- CdCl2-type cobalt(II) chloride: BLYP (remark: it relaxed far from the starting structure) high-frequency relative permittivity 3.27
- silver pyrovanadate (Pbca, orthorhombic): HSE06+D3 average volume per atom 13.4 Å³ per atom
- lead manganese oxide (Pb₂MnO₄) (P-42₁c, tetragonal): optB88-vdW (remark: in its own antiferromagnetic order) total magnetic moment per atom 0.00 μ_B/atom
- hedenbergite (CaFeSi₂O₆): PBE0 (remark: of the electrons alone, at long wavelengths) refractive index n 1.73, optical anisotropy Δn 0.0284 [measured: refractive index 1.71 (hedenbergite, at 589 nm, single value), size of the birefringence 0.027 (hedenbergite, at 589 nm)]
- chalcopyrite CuGaSe2 (I-42d): revPBE+D3 formation energy -0.39 eV per atom [measured: formation enthalpy -316.6 kJ/mol]
- siderite (iron carbonate) (R-3c, rhombohedral): r2SCAN+D4 formation energy -1.48 eV per atom [measured: formation enthalpy -740.6 kJ/mol (298 K)]
- chalcopyrite CuAlSe2 (I-42d): optB86b-vdW formation energy -0.62 eV per atom
- β-silver telluride (P2₁/c, monoclinic): revPBE average volume per atom 24.3 Å³ per atom [measured: volume 22.56 Å³/atom (297 K, diffraction)]